First-principles data

DyMnB4 in Pbam was studied in GGA-PBE, where its volume equals 10 Å³ per atom. Cu3Au-type HfRh3 (biaxially strained by -2.4% in the (001) plane) was studied in SevenNet-l3i5 (machine-learned potential), where its volume equals 15 Å³ per atom. When unstrained HfRh3 (Pm-3m) is measured, the volume is 14.96 Å³/atom (diffraction). Y3InP4 in Pm-3m was studied in r²SCAN, where its volume equals 23 Å³ per atom. Ti2Pt2GeSi in R3m was studied in MACE-MPA-0 (machine-learned potential), where its volume equals 18 Å³ per atom.